Calculated properties

compound; space group; system; method; remark; calculated electronic band gap [eV]; measured
tetragonal CuGaTe2; I4_1/amd; -; GGA-PBE; -; 0.00; CuGaTe2 (chalcopyrite, I-42d): band gap = 1.23 eV
cubic MoNa2O4; Fd-3m; -; HSE06@PBE; -; 6.34; optical gap = 4.57 eV (absorption edge from [F(R)hv]^2 plot, UV-Vis diffuse reflectance)
tetragonal CuH3K; I4/mcm; under uniaxial strain of +2.4% in the [110] direction; WC; doubtful: it relaxed to a cell whose proportions differ from the given one's by over 8%; 0.31; -
L21 AlFe2Mn; -; under uniaxial strain of +2.4% in the [110] direction; LDA; not the ground state; 0.00; -
tetragonal PtYZn; I4mm; under +2.25% shear between [001] and [100]; LDA; -; 0.00; -
monoclinic Hf2PtS8Sn; P2/m; -; HSE06@PBE; -; 1.51; -
orthorhombic B3GaN2P2; Pmm2; under 4 GPa pressure; GLLB-SC; -; 1.23; -
rhombohedral I4MnPb; R-3m; at the lattice parameters of PbCdI4; PBE+D3(BJ); -; 1.50; -
cubic OZn; F-43m; under +3.6% shear between [001] and [110]; r2SCANh; -; 1.99; unstrained OZn (zinc blende, F-43m): band gap = 3.27 eV
monoclinic O3PbSe; P2_1/m; -; PBE0@PBE; -; 4.67; band gap = 3.17 eV
Ga3PAsSb; Cm; -; GW (G0W0@PBE); -; 0.93; -
trigonal Au2Li; P-3m1; -; r²SCAN; -; 0.00; -
SnMoS4; P-6m2; -; PBE+D3(BJ); doubtful: the gap is so narrow that the bands may be crossed or inverted; 0.11; -
orthorhombic Co2PtSi6; Immm; -; r²SCAN; -; 0.00; -
orthorhombic CHf4N2; Cmme; under 5 GPa pressure; r²SCAN; -; 0.00; -
trigonal S2Ti; P-3m1; under uniaxial strain of +2.25% in the [11-20] direction; WC; -; 0.00; S2Ti (P-3m1): band gap = 0.3 eV (give or take 0.1, an indirect gap, at an unstated temperature, by angle-resolved photoemission, on a nearly stoichiometric sample)